Relaxed structures from a DFT study of interstitial Mn in ZnO (P63mc)

They can include metastable forms and reference structures, such as a clean host or a free molecule. Learned potentials proposed many of the starting structures, and made any amorphous part.

A periodic cell (MnO36Zn36, charge +3, atomic moments summing to 3.8 μB), relaxed in r2SCAN with forces of up to 0.13 eV/Å left:
73
Lattice="9.7064 0 0 4.8532 8.406 0 0 0 10.4233" pbc="T T T"
Zn 6.535 1.785 0.047
Zn 3.192 1.79 0.056
Mn 9.707 0.305 0.973
O 4.856 4.65 1.936
O 6.297 7.625 1.895
O 13.139 7.641 1.882
O 3.229 1.859 2.018
O 6.485 1.859 2.01
O 8.083 4.714 1.954
O 11.338 4.716 1.954
O 9.713 7.501 1.957
O 9.709 1.814 2.286
Zn 8.082 6.582 2.54
Zn 11.334 6.58 2.547
Zn 4.857 0.954 2.619
Zn 3.236 3.741 2.577
Zn 6.474 3.741 2.577
Zn 9.709 3.769 2.575
Zn 4.857 6.414 2.679
Zn 1.74 1.031 2.896
Zn 7.966 1.038 2.901
O 3.254 3.742 4.542
O 6.47 3.742 4.542
O 8.077 6.596 4.494
O 11.363 6.599 4.496
O 4.863 0.955 4.582
O 9.718 3.799 4.578
O 4.863 6.516 4.606
O 1.632 0.948 4.832
O 8.084 0.949 4.832
Zn 8.063 4.723 5.107
Zn 11.375 4.725 5.112
Zn 9.719 7.488 5.15
Zn 9.709 1.973 5.198
Zn 4.862 4.634 5.231
Zn 6.478 7.413 5.231
Zn 12.962 7.419 5.242
Zn 3.323 1.935 5.257
Zn 6.4 1.938 5.265
O 8.011 4.691 7.08
O 11.388 4.683 7.084
O 9.709 7.477 7.126
O 3.259 1.856 7.238
O 6.444 1.856 7.246
O 4.85 4.597 7.192
O 6.456 7.412 7.228
O 12.962 7.405 7.237
Zn 1.659 0.881 7.443
O 9.696 1.901 7.356
Zn 8.03 0.868 7.509
Zn 9.695 3.966 7.6
Zn 3.218 3.724 7.833
Zn 6.479 3.727 7.838
Zn 4.859 6.434 7.795
Zn 8.13 6.519 7.753
Zn 11.283 6.513 7.755
Zn 4.848 0.896 7.872
Zn 9.718 2.026 9.434
O 9.711 3.877 9.612
O 8.184 6.468 9.729
O 11.244 6.467 9.731
O 4.857 0.932 9.838
O 3.197 3.636 9.801
O 6.519 3.636 9.805
O 4.87 6.417 9.79
O 1.405 0.834 10.121
O 8.303 0.819 10.071
Zn 6.576 7.241 10.238
Zn 12.862 7.224 10.224
Zn 4.858 4.511 10.399
Zn 8.101 4.613 10.417
Zn 11.325 4.612 10.418
Zn 9.716 7.474 10.421

A periodic cell (MnO36Zn36, charge +2, atomic moments summing to 4.8 μB), relaxed in r2SCAN with forces of up to 0.13 eV/Å left:
73
Lattice="9.7064 0 0 4.8532 8.406 0 0 0 10.4233" pbc="T T T"
Zn 8.078 4.645 0.033
Zn 11.348 4.646 0.035
Zn 9.714 7.482 0.029
Mn 4.848 8.379 1.05
O 9.71 1.796 1.956
O 3.248 1.864 1.964
O 6.455 1.859 1.964
O 4.85 4.638 1.96
O 8.082 4.649 1.994
O 11.317 4.652 1.994
O 6.432 7.482 1.96
O 9.699 7.458 1.989
O 12.975 7.473 1.953
Zn 4.847 0.923 2.618
Zn 3.235 3.72 2.617
Zn 6.456 3.714 2.617
Zn 9.698 3.712 2.613
Zn 8.085 6.516 2.615
Zn 11.313 6.521 2.614
Zn 1.752 0.989 2.776
Zn 7.951 0.981 2.769
Zn 4.845 6.367 2.771
O 4.859 0.942 4.58
O 3.255 3.722 4.579
O 6.46 3.717 4.58
O 9.71 3.701 4.573
O 8.078 6.535 4.574
O 11.348 6.538 4.573
O 1.629 0.926 4.682
O 8.091 0.924 4.674
O 4.861 6.524 4.675
Zn 8.087 4.652 5.17
Zn 11.336 4.655 5.166
Zn 9.714 7.473 5.167
Zn 3.273 1.881 5.268
Zn 6.449 1.876 5.27
Zn 9.713 1.87 5.282
Zn 4.859 4.628 5.27
Zn 6.494 7.453 5.279
Zn 12.938 7.454 5.28
O 8.07 4.639 7.14
O 11.34 4.637 7.134
O 9.704 7.477 7.136
O 3.237 1.855 7.233
O 6.467 1.854 7.236
O 4.851 4.66 7.237
O 9.704 1.857 7.262
O 12.929 7.449 7.261
O 6.48 7.451 7.26
Zn 9.705 3.772 7.738
Zn 8.136 6.489 7.733
Zn 11.269 6.485 7.728
Zn 1.63 0.923 7.816
Zn 4.849 0.905 7.827
Zn 8.071 0.921 7.819
Zn 3.223 3.725 7.827
Zn 6.474 3.726 7.829
Zn 4.851 6.517 7.822
O 9.711 3.855 9.726
O 8.214 6.452 9.721
O 11.206 6.451 9.716
O 4.86 0.919 9.804
O 3.241 3.736 9.804
O 6.477 3.73 9.806
O 1.578 0.896 9.856
O 8.151 0.887 9.864
O 4.863 6.612 9.869
Zn 9.718 2.07 10.204
Zn 12.744 7.349 10.189
Zn 6.686 7.364 10.21
Zn 3.252 1.87 10.418
Zn 6.474 1.863 10.417
Zn 4.861 4.67 10.414

A periodic cell (MnO36Zn36, charge +4, atomic moments summing to 2.9 μB), relaxed in r2SCAN with forces of up to 0.19 eV/Å left:
73
Lattice="9.7064 0 0 4.8532 8.406 0 0 0 10.4233" pbc="T T T"
Zn 6.508 1.846 0.036
Zn 3.241 1.844 0.054
Mn 9.728 0.255 0.936
O 13.185 7.67 1.83
O 4.854 4.672 1.94
O 11.321 4.655 1.95
O 9.694 7.493 1.941
O 6.255 7.662 1.863
O 3.24 1.87 2.007
O 6.477 1.867 1.986
O 8.073 4.674 1.951
O 9.716 1.677 2.057
Zn 9.688 3.73 2.549
Zn 4.86 0.951 2.623
Zn 3.257 3.741 2.609
Zn 6.442 3.731 2.612
Zn 8.112 6.529 2.56
Zn 11.219 6.485 2.581
Zn 4.843 6.42 2.708
Zn 1.788 1.009 2.885
Zn 7.917 0.991 2.859
O 9.711 3.718 4.513
O 8.063 6.577 4.493
O 11.353 6.57 4.498
O 4.872 0.951 4.579
O 3.262 3.739 4.563
O 6.449 3.725 4.566
O 4.853 6.526 4.619
O 1.627 0.947 4.791
O 8.098 0.938 4.755
Zn 8.066 4.686 5.082
Zn 11.354 4.682 5.108
Zn 9.709 7.486 5.146
Zn 3.323 1.922 5.263
Zn 6.433 1.908 5.279
Zn 9.7 1.928 5.281
Zn 4.859 4.646 5.266
Zn 6.471 7.42 5.253
Zn 12.945 7.43 5.258
O 8.019 4.676 7.051
O 11.376 4.664 7.072
O 9.706 7.48 7.112
O 3.263 1.866 7.245
O 4.851 4.646 7.234
O 6.477 1.854 7.26
O 6.462 7.418 7.251
O 12.953 7.422 7.251
O 9.709 1.883 7.384
Zn 1.688 0.877 7.528
Zn 9.688 3.953 7.603
Zn 8.034 0.862 7.682
Zn 8.139 6.499 7.717
Zn 11.274 6.499 7.715
Zn 4.862 0.897 7.841
Zn 3.223 3.737 7.83
Zn 6.476 3.734 7.822
Zn 4.851 6.476 7.841
Zn 9.769 2.078 9.481
O 9.709 3.912 9.618
O 8.214 6.46 9.701
O 11.221 6.457 9.699
O 4.869 0.943 9.817
O 3.226 3.686 9.804
O 6.495 3.69 9.796
O 4.864 6.595 9.883
O 1.418 0.847 10.136
O 8.336 0.845 10.081
Zn 6.659 7.273 10.229
Zn 12.77 7.257 10.255
Zn 4.865 4.607 10.405
Zn 8.088 4.624 10.41
Zn 11.335 4.622 10.41
Zn 9.723 7.491 10.4

A periodic cell (MnO36Zn36, charge +3, net moment 4 μB), relaxed in HSE06 with forces of up to 0.11 eV/Å left:
73
Lattice="9.7064 0 0 4.8532 8.406 0 0 0 10.4233" pbc="T T T"
Zn 6.478 1.831 0.015
Zn 8.092 4.625 0.006
Zn 3.197 1.834 0.06
Mn 9.735 0.277 0.933
O 13.217 7.701 1.822
O 4.857 4.67 1.946
O 6.381 7.566 1.887
O 3.241 1.866 2.016
O 6.479 1.874 1.98
O 8.103 4.682 1.967
O 11.346 4.688 1.963
O 9.722 7.493 1.953
O 9.731 1.773 2.126
Zn 4.868 0.951 2.621
Zn 3.26 3.74 2.607
Zn 6.469 3.745 2.591
Zn 9.721 3.732 2.582
Zn 11.269 6.522 2.583
Zn 8.094 6.558 2.558
Zn 4.894 6.44 2.681
Zn 7.98 1.064 2.84
Zn 1.755 0.997 2.856
O 8.087 6.569 4.513
O 11.366 6.573 4.509
O 4.863 0.949 4.584
O 3.264 3.728 4.566
O 6.466 3.727 4.554
O 9.723 3.732 4.569
O 4.866 6.526 4.603
O 8.091 0.948 4.747
O 1.625 0.936 4.772
Zn 8.076 4.687 5.103
Zn 11.365 4.688 5.116
Zn 4.868 4.644 5.234
Zn 6.488 7.421 5.241
Zn 12.962 7.445 5.238
Zn 9.721 7.485 5.156
Zn 3.299 1.903 5.262
Zn 6.428 1.906 5.269
Zn 9.705 1.917 5.276
O 8.034 4.673 7.08
O 11.379 4.671 7.088
O 9.71 7.478 7.13
O 3.231 1.851 7.247
O 6.448 1.854 7.241
O 4.853 4.632 7.206
O 6.466 7.422 7.239
O 12.948 7.416 7.221
O 9.693 1.882 7.379
Zn 1.649 0.874 7.602
Zn 9.705 3.928 7.617
Zn 7.997 0.85 7.729
Zn 8.137 6.503 7.731
Zn 11.283 6.504 7.734
Zn 4.841 0.904 7.85
Zn 3.229 3.729 7.826
Zn 6.479 3.729 7.823
Zn 4.85 6.472 7.808
Zn 9.662 2.062 9.505
O 9.71 3.894 9.636
O 8.195 6.463 9.712
O 11.237 6.466 9.723
O 4.822 0.934 9.826
O 3.212 3.675 9.804
O 6.494 3.692 9.801
O 4.86 6.529 9.832
O 8.184 0.843 9.868
O 1.386 0.848 10.107
Zn 12.811 7.282 10.218
Zn 6.622 7.236 10.261
Zn 4.851 4.587 10.404
Zn 11.33 4.624 10.422
Zn 9.713 7.48 10.41

A periodic cell (MnO36Zn36, charge +2, net moment 5 μB), relaxed in HSE06 with forces of up to 0.17 eV/Å left:
73
Lattice="9.7064 0 0 4.8532 8.406 0 0 0 10.4233" pbc="T T T"
Zn 3.22 1.827 0.007
Zn 6.508 1.824 0.009
Zn 8.097 4.631 0.008
Zn 11.327 4.631 0.008
Mn 9.696 0.377 0.954
O 6.393 7.569 1.903
O 13.02 7.566 1.904
O 3.232 1.866 1.979
O 6.479 1.865 1.981
O 4.856 4.666 1.953
O 8.09 4.689 1.971
O 11.322 4.688 1.971
O 9.708 7.483 1.962
O 9.707 1.826 2.259
Zn 4.854 0.944 2.603
Zn 3.24 3.741 2.588
Zn 6.468 3.739 2.592
Zn 9.706 3.754 2.627
Zn 8.069 6.571 2.561
Zn 11.343 6.569 2.563
Zn 4.852 6.469 2.651
Zn 1.744 1.006 2.847
Zn 7.961 1.005 2.856
O 8.076 6.567 4.522
O 11.345 6.567 4.524
O 4.86 0.944 4.572
O 3.255 3.724 4.555
O 6.463 3.722 4.558
O 9.713 3.752 4.626
O 4.859 6.521 4.59
O 1.637 0.935 4.764
O 8.08 0.932 4.768
Zn 8.06 4.696 5.123
Zn 11.365 4.695 5.123
Zn 4.859 4.646 5.216
Zn 6.473 7.43 5.232
Zn 12.951 7.427 5.237
Zn 9.71 7.476 5.154
Zn 3.295 1.899 5.258
Zn 6.426 1.898 5.264
Zn 9.713 1.905 5.261
O 8.034 4.675 7.101
O 11.384 4.673 7.101
O 9.707 7.469 7.136
O 3.257 1.854 7.226
O 6.461 1.851 7.232
O 4.858 4.629 7.191
O 6.469 7.412 7.209
O 12.951 7.41 7.215
O 9.711 1.881 7.341
Zn 9.707 3.909 7.606
Zn 1.697 0.852 7.716
Zn 8.023 0.852 7.722
Zn 4.857 0.9 7.845
Zn 3.236 3.725 7.826
Zn 6.477 3.724 7.826
Zn 4.859 6.472 7.81
Zn 8.124 6.508 7.756
Zn 11.29 6.508 7.753
Zn 9.723 2.048 9.466
O 9.711 3.882 9.638
O 8.168 6.475 9.734
O 11.257 6.477 9.733
O 1.546 0.864 9.818
O 4.863 0.922 9.819
O 8.185 0.863 9.825
O 3.219 3.692 9.803
O 6.499 3.689 9.803
O 4.863 6.501 9.814
Zn 6.592 7.297 10.286
Zn 12.841 7.284 10.279
Zn 4.861 4.591 10.409
Zn 9.713 7.468 10.421

A periodic cell (MnO36Zn36, charge +1, net moment 4 μB), relaxed in HSE06 with forces of up to 0.14 eV/Å left:
73
Lattice="9.7064 0 0 4.8532 8.406 0 0 0 10.4233" pbc="T T T"
Zn 8.079 4.662 0.012
Zn 11.345 4.661 0.011
Zn 9.711 7.492 0.01
Mn 0.011 0.004 1.038
O 9.713 1.814 1.942
O 6.436 7.497 1.942
O 12.989 7.496 1.938
O 3.255 1.876 1.971
O 6.461 1.876 1.97
O 4.859 4.652 1.97
O 8.092 4.666 1.976
O 11.331 4.666 1.975
O 9.711 7.473 1.974
Zn 4.857 0.935 2.614
Zn 3.244 3.733 2.616
Zn 6.471 3.732 2.617
Zn 9.71 3.731 2.594
Zn 8.093 6.534 2.596
Zn 11.324 6.533 2.595
Zn 1.754 1.006 2.769
Zn 7.962 1.001 2.763
Zn 4.855 6.39 2.761
O 4.859 0.951 4.579
O 3.257 3.728 4.581
O 6.461 3.728 4.582
O 9.713 3.712 4.558
O 8.076 6.548 4.559
O 11.348 6.548 4.557
O 1.63 0.936 4.674
O 8.087 0.936 4.67
O 4.859 6.531 4.667
Zn 8.089 4.666 5.152
Zn 11.338 4.666 5.153
Zn 9.714 7.481 5.153
Zn 3.272 1.886 5.267
Zn 6.449 1.885 5.266
Zn 9.712 1.882 5.271
Zn 4.861 4.641 5.269
Zn 6.49 7.463 5.27
Zn 12.936 7.464 5.269
O 8.073 4.658 7.121
O 11.346 4.659 7.122
O 9.709 7.493 7.122
O 3.239 1.868 7.233
O 6.473 1.868 7.233
O 4.856 4.673 7.236
O 9.708 1.875 7.254
O 6.481 7.465 7.253
O 12.937 7.466 7.251
Zn 9.708 3.792 7.717
Zn 8.14 6.507 7.717
Zn 11.277 6.508 7.721
Zn 1.629 0.936 7.814
Zn 4.855 0.92 7.826
Zn 8.08 0.935 7.816
Zn 3.227 3.742 7.825
Zn 6.483 3.741 7.825
Zn 4.853 6.531 7.823
O 9.71 3.871 9.703
O 8.21 6.47 9.702
O 11.213 6.471 9.705
O 4.857 0.934 9.805
O 3.239 3.739 9.804
O 6.476 3.74 9.805
O 1.566 0.902 9.856
O 8.146 0.902 9.858
O 4.856 6.613 9.867
Zn 9.709 2.093 10.171
Zn 6.677 7.36 10.188
Zn 12.743 7.362 10.203
Zn 3.242 1.873 10.422
Zn 6.472 1.874 10.421
Zn 4.858 4.673 10.421

A periodic cell (MnO36Zn36, charge +1), relaxed in HSE06 with forces of up to 0.13 eV/Å left:
73
Lattice="9.7064 0 0 4.8532 8.406 0 0 0 10.4233" pbc="T T T"
Zn 6.473 1.85 0.024
Zn 3.236 1.857 0.028
Zn 8.064 4.645 0.024
Zn 11.336 4.639 0.019
Zn 4.848 4.665 0.024
Zn 9.694 7.479 0.02
Mn 4.855 8.391 0.815
O 12.967 7.462 1.934
O 9.743 1.82 1.966
O 3.267 1.866 1.996
O 6.484 1.857 1.992
O 4.867 4.653 1.993
O 8.095 4.656 1.989
O 11.331 4.653 1.985
O 6.456 7.494 1.98
O 9.71 7.46 1.985
Zn 4.871 0.927 2.63
Zn 3.253 3.725 2.63
Zn 6.471 3.716 2.632
Zn 9.714 3.713 2.617
Zn 8.087 6.529 2.619
Zn 11.329 6.522 2.611
Zn 8.064 0.942 2.667
Zn 1.696 0.959 2.698
Zn 4.863 6.476 2.674
O 1.632 0.927 4.649
O 4.865 0.938 4.6
O 8.098 0.919 4.62
O 3.257 3.72 4.6
O 6.464 3.716 4.601
O 9.711 3.707 4.582
O 4.857 6.528 4.627
O 8.079 6.533 4.585
O 11.34 6.532 4.575
Zn 8.087 4.654 5.177
Zn 11.339 4.652 5.174
Zn 9.711 7.471 5.175
Zn 12.946 7.46 5.249
Zn 3.258 1.865 5.261
Zn 6.479 1.858 5.252
Zn 9.713 1.853 5.255
Zn 4.862 4.656 5.255
Zn 6.474 7.463 5.256
O 11.336 4.639 7.147
O 9.697 7.477 7.148
O 3.227 1.849 7.24
O 6.482 1.845 7.234
O 9.701 1.849 7.245
O 8.066 4.644 7.15
O 4.851 4.67 7.236
O 6.462 7.457 7.246
O 12.929 7.452 7.234
Zn 9.7 3.755 7.732
Zn 8.112 6.503 7.732
Zn 11.28 6.499 7.729
Zn 4.853 0.915 7.83
Zn 3.231 3.724 7.83
Zn 6.468 3.72 7.829
Zn 1.614 0.919 7.859
Zn 8.088 0.908 7.859
Zn 4.841 6.53 7.86
O 9.694 3.85 9.717
O 11.186 6.447 9.71
O 8.187 6.455 9.718
O 4.854 0.921 9.813
O 3.235 3.724 9.813
O 6.463 3.719 9.814
O 1.577 0.903 9.883
O 8.129 0.87 9.881
O 4.821 6.586 9.881
Zn 9.705 2.101 10.3
Zn 6.682 7.338 10.304
Zn 12.702 7.325 10.3

A periodic cell (MnO36Zn36, charge +1, net moment 6 μB), relaxed in HSE06:
73
Lattice="9.7064 0 0 4.8532 8.406 0 0 0 10.4233" pbc="T T T"
Zn 3.241 1.856 0.009
Zn 6.475 1.854 0.009
Zn 8.075 4.648 0.022
Zn 11.343 4.646 0.02
Zn 4.856 4.656 0.008
Zn 9.707 7.478 0.021
Mn 4.854 8.391 1.002
O 9.709 1.806 1.943
O 6.429 7.485 1.943
O 12.985 7.482 1.943
O 3.25 1.862 1.98
O 6.46 1.862 1.979
O 4.855 4.641 1.979
O 8.087 4.655 1.986
O 11.326 4.655 1.984
O 9.707 7.459 1.984
Zn 4.854 0.924 2.623
Zn 3.24 3.72 2.623
Zn 6.466 3.718 2.624
Zn 9.707 3.72 2.606
Zn 8.086 6.525 2.606
Zn 11.325 6.524 2.606
Zn 1.732 0.986 2.758
Zn 7.977 0.984 2.757
Zn 4.853 6.392 2.757
O 4.855 0.939 4.59
O 3.253 3.713 4.59
O 6.457 3.713 4.591
O 9.708 3.702 4.568
O 8.072 6.535 4.567
O 11.344 6.535 4.568
O 1.623 0.923 4.67
O 8.086 0.923 4.67
O 4.855 6.519 4.67
Zn 8.082 4.652 5.161
Zn 11.336 4.652 5.161
Zn 9.709 7.469 5.161
Zn 3.262 1.869 5.273
Zn 6.449 1.869 5.275
Zn 9.709 1.867 5.276
Zn 4.856 4.628 5.275
Zn 6.484 7.453 5.276
Zn 12.935 7.453 5.275
O 8.07 4.644 7.132
O 11.346 4.643 7.131
O 9.707 7.481 7.131
O 3.234 1.851 7.243
O 6.478 1.851 7.245
O 4.855 4.66 7.244
O 9.708 1.86 7.258
O 6.477 7.455 7.258
O 12.938 7.454 7.258
Zn 9.707 3.775 7.721
Zn 8.136 6.496 7.721
Zn 11.278 6.496 7.719
Zn 1.623 0.922 7.836
Zn 4.854 0.909 7.833
Zn 8.087 0.92 7.838
Zn 3.228 3.726 7.833
Zn 6.481 3.726 7.834
Zn 4.854 6.519 7.837
O 9.707 3.865 9.706
O 8.213 6.453 9.706
O 11.202 6.453 9.705
O 4.856 0.92 9.813
O 3.237 3.723 9.813
O 6.475 3.722 9.814
O 1.558 0.885 9.877
O 8.156 0.881 9.881
O 4.854 6.596 9.878
Zn 9.71 2.099 10.223
Zn 6.683 7.337 10.22
Zn 12.732 7.335 10.224

A periodic cell (MnO36Zn36, charge +5), relaxed in HSE06 with forces of up to 0.56 eV/Å left:
73
Lattice="9.7064 0 0 4.8532 8.406 0 0 0 10.4233" pbc="T T T"
Zn 3.179 1.877 0.089
Zn 4.806 4.705 0.095
Mn 5.319 8.106 1.218
O 9.769 1.385 1.885
O 13.335 7.604 1.895
O 3.213 1.867 2.041
O 6.455 1.881 1.96
O 4.843 4.672 2.049
O 8.083 4.665 1.965
O 11.351 4.681 1.975
O 9.729 7.492 1.961
O 6.399 7.476 2.177
Zn 4.864 0.956 2.625
Zn 3.239 3.727 2.64
Zn 6.47 3.718 2.627
Zn 9.716 3.941 2.644
Zn 11.258 6.51 2.596
Zn 7.964 1.003 2.711
Zn 8.264 6.457 2.659
Zn 1.722 1.305 3.008
Zn 4.587 6.235 3.031
O 9.731 3.717 4.535
O 11.368 6.543 4.514
O 4.846 0.95 4.576
O 8.047 0.968 4.622
O 3.23 3.738 4.598
O 6.462 3.74 4.579
O 8.109 6.531 4.583
O 1.598 0.954 4.848
O 4.828 6.542 4.868
Zn 8.082 4.627 5.187
Zn 11.34 4.68 5.236
Zn 6.54 7.435 5.221
Zn 9.753 7.505 5.172
Zn 3.346 1.926 5.308
Zn 6.423 1.9 5.271
Zn 9.59 1.929 5.29
Zn 4.861 4.532 5.312
Zn 12.834 7.56 5.29
O 8.075 4.599 7.138
O 9.755 7.515 7.126
O 6.408 1.903 7.225
O 11.32 4.671 7.193
O 3.231 1.891 7.27
O 9.643 1.884 7.266
O 4.825 4.647 7.273
O 12.891 7.522 7.267
Zn 1.587 1.004 7.382
Zn 4.764 6.516 7.36
O 6.486 7.455 7.359
Zn 8.306 6.411 7.656
Zn 7.995 0.991 7.839
Zn 9.708 3.77 7.82
Zn 11.289 6.518 7.812
Zn 4.84 0.929 7.863
Zn 3.197 3.749 7.909
Zn 6.464 3.744 7.873
Zn 6.575 7.378 9.384
O 8.188 6.475 9.657
O 4.736 0.955 9.833
O 7.985 0.999 9.823
O 6.394 3.829 9.842
O 9.694 3.777 9.808
O 11.27 6.527 9.797
O 3.219 3.735 9.881
O 1.366 0.642 10.349
Zn 9.556 1.991 10.297
O 4.943 6.863 10.337
Zn 12.747 7.548 10.27
Zn 6.342 1.943 10.412
Zn 8.046 4.688 10.406
Zn 11.31 4.681 10.419
Zn 9.661 7.502 10.402

A periodic cell (MnO36Zn36, charge +5, net moment 2 μB), relaxed in HSE06 with forces of up to 0.21 eV/Å left:
73
Lattice="9.7064 0 0 4.8532 8.406 0 0 0 10.4233" pbc="T T T"
Zn 6.395 1.905 0.015
Zn 8.041 4.701 0.01
Zn 11.325 4.67 0.013
Zn 9.652 7.493 0.009
Zn 3.193 1.852 0.11
Zn 4.834 4.705 0.116
Mn 5.114 8.235 1.063
O 9.75 1.521 1.927
O 13.2 7.563 1.94
O 6.455 1.879 1.979
O 8.069 4.686 1.981
O 11.338 4.686 1.983
O 9.706 7.478 1.98
O 3.227 1.869 2.069
O 4.845 4.664 2.077
O 6.274 7.572 2.237
Zn 4.864 0.944 2.625
Zn 3.228 3.732 2.642
Zn 6.468 3.719 2.63
Zn 9.705 3.907 2.631
Zn 11.308 6.545 2.582
Zn 8.078 6.562 2.565
Zn 7.974 1.003 2.724
Zn 1.736 1.098 2.95
Zn 4.769 6.338 2.961
O 11.349 6.54 4.528
O 4.869 0.953 4.595
O 8.061 0.958 4.648
O 3.228 3.74 4.611
O 6.469 3.72 4.601
O 9.716 3.728 4.55
O 8.084 6.541 4.553
O 1.619 0.964 4.875
O 4.83 6.523 4.886
Zn 9.726 7.486 5.139
Zn 8.079 4.656 5.159
Zn 11.334 4.68 5.214
Zn 6.521 7.446 5.2
Zn 3.338 1.922 5.284
Zn 6.444 1.882 5.292
Zn 9.618 1.925 5.269
Zn 4.856 4.547 5.285
Zn 12.845 7.529 5.269
O 8.073 4.613 7.122
O 9.745 7.51 7.109
O 11.332 4.66 7.182
O 3.262 1.895 7.265
O 6.454 1.882 7.257
O 9.657 1.89 7.266
O 4.843 4.633 7.265
O 12.894 7.507 7.267
Zn 1.61 1.005 7.397
Zn 4.781 6.509 7.371
O 6.488 7.458 7.385
Zn 8.276 6.433 7.672
Zn 9.708 3.776 7.8
Zn 11.281 6.514 7.788
Zn 4.85 0.919 7.874
Zn 8.046 0.959 7.88
Zn 3.214 3.741 7.922
Zn 6.472 3.736 7.882
Zn 6.567 7.388 9.44
O 8.184 6.476 9.658
O 4.78 0.946 9.834
O 6.42 3.786 9.84
O 9.685 3.825 9.773
O 11.226 6.501 9.764
O 8.077 0.936 9.884
O 3.235 3.726 9.886
O 1.431 0.726 10.292
Zn 9.613 2.056 10.3
O 4.915 6.775 10.284
Zn 12.723 7.451 10.279

A periodic cell (MnO36Zn36, charge +5, net moment 4 μB), relaxed in HSE06 with forces of up to 0.15 eV/Å left:
73
Lattice="9.7064 0 0 4.8532 8.406 0 0 0 10.4233" pbc="T T T"
Zn 6.394 1.91 0.016
Zn 8.04 4.703 0.016
Zn 11.324 4.672 0.017
Zn 9.651 7.497 0.014
Zn 3.198 1.863 0.113
Zn 4.834 4.707 0.116
Mn 5.107 8.247 1.055
O 9.743 1.559 1.929
O 13.204 7.576 1.93
O 6.454 1.878 1.979
O 8.078 4.667 1.983
O 11.33 4.669 1.984
O 9.705 7.478 1.983
O 3.23 1.871 2.071
O 4.847 4.671 2.075
O 6.281 7.576 2.211
Zn 4.864 0.944 2.628
Zn 3.23 3.736 2.644
Zn 6.465 3.719 2.628
Zn 9.709 3.811 2.6
Zn 8.099 6.535 2.572
Zn 11.297 6.524 2.586
Zn 7.968 1.001 2.731
Zn 1.744 1.085 2.941
Zn 4.782 6.35 2.952
O 9.715 3.715 4.539
O 11.348 6.538 4.531
O 4.868 0.953 4.599
O 3.233 3.74 4.615
O 6.465 3.72 4.602
O 8.078 6.541 4.554
O 8.059 0.952 4.653
O 1.62 0.955 4.862
O 4.835 6.526 4.873
Zn 8.087 4.652 5.145
Zn 9.726 7.484 5.137
Zn 11.327 4.675 5.201
Zn 6.521 7.443 5.232
Zn 3.331 1.919 5.285
Zn 6.444 1.881 5.297
Zn 9.625 1.915 5.269
Zn 4.855 4.558 5.288
Zn 12.851 7.519 5.272
O 8.072 4.614 7.11
O 9.741 7.51 7.107
O 11.332 4.659 7.171
O 3.259 1.894 7.266
O 6.457 1.882 7.261
O 9.658 1.889 7.265
O 4.843 4.64 7.267
O 12.894 7.506 7.271
Zn 1.609 1.009 7.422
Zn 4.778 6.512 7.414
O 6.486 7.462 7.396
Zn 8.275 6.43 7.674
Zn 9.706 3.779 7.79
Zn 11.277 6.511 7.782
Zn 4.851 0.918 7.874
Zn 8.048 0.958 7.882
Zn 3.213 3.744 7.918
Zn 6.474 3.738 7.879
Zn 6.579 7.404 9.46
O 8.184 6.477 9.66
O 4.781 0.948 9.836
O 6.419 3.792 9.838
O 9.684 3.838 9.762
O 11.219 6.5 9.759
O 8.087 0.937 9.894
O 3.236 3.734 9.882
O 1.419 0.741 10.291
Zn 9.608 2.078 10.301
O 4.909 6.798 10.282
Zn 12.706 7.454 10.277

A periodic cell (MnO36Zn36, charge +4, net moment 3 μB), relaxed in DD-RSH-CAM with forces of up to 0.15 eV/Å left:
73
Lattice="9.7064 0 0 4.8532 8.406 0 0 0 10.4233" pbc="T T T"
Zn 3.225 1.857 0.082
Zn 6.493 1.857 0.081
Mn 9.704 0.291 1.011
O 4.857 4.66 1.939
O 8.093 4.664 1.939
O 11.329 4.664 1.939
O 9.71 7.479 1.941
O 6.221 7.674 1.883
O 13.19 7.668 1.88
O 3.241 1.866 2.038
O 6.473 1.867 2.037
O 9.712 1.632 2.185
Zn 9.71 3.759 2.549
Zn 4.857 0.933 2.609
Zn 3.256 3.746 2.596
Zn 6.458 3.746 2.596
Zn 8.166 6.494 2.569
Zn 11.26 6.497 2.566
Zn 4.855 6.412 2.685
Zn 1.812 0.969 2.907
Zn 7.9 0.967 2.904
O 9.711 3.732 4.513
O 8.085 6.56 4.496
O 11.34 6.561 4.494
O 4.861 0.931 4.568
O 3.259 3.748 4.555
O 6.458 3.748 4.557
O 4.858 6.513 4.603
O 1.643 0.928 4.835
O 8.071 0.927 4.83
Zn 8.07 4.68 5.12
Zn 11.355 4.68 5.119
Zn 3.344 1.938 5.24
Zn 6.376 1.938 5.243
Zn 9.708 1.933 5.181
Zn 6.48 7.371 5.23
Zn 12.944 7.373 5.233
Zn 9.713 7.484 5.176
Zn 4.859 4.646 5.256
O 8.04 4.684 7.084
O 11.378 4.684 7.083
O 9.709 7.492 7.144
O 3.275 1.882 7.219
O 6.438 1.882 7.223
O 4.856 4.654 7.225
O 6.469 7.42 7.225
O 12.952 7.42 7.228
Zn 1.687 0.892 7.323
Zn 8.027 0.892 7.338
O 9.71 1.886 7.352
Zn 9.709 3.955 7.631
Zn 8.137 6.515 7.742
Zn 11.281 6.514 7.741
Zn 3.234 3.744 7.828
Zn 6.477 3.745 7.829
Zn 4.858 6.49 7.827
Zn 4.855 0.919 7.872
Zn 9.716 1.993 9.397
O 9.711 3.846 9.622
O 8.175 6.477 9.728
O 11.248 6.476 9.727
O 4.858 0.946 9.85
O 3.221 3.68 9.804
O 6.497 3.68 9.805
O 4.859 6.564 9.853
O 8.359 0.87 10.245
Zn 6.612 7.305 10.235
Zn 12.812 7.306 10.225
O 1.355 0.871 10.258
Zn 4.859 4.603 10.398
Zn 8.103 4.617 10.388
Zn 11.321 4.617 10.388
Zn 9.713 7.48 10.393
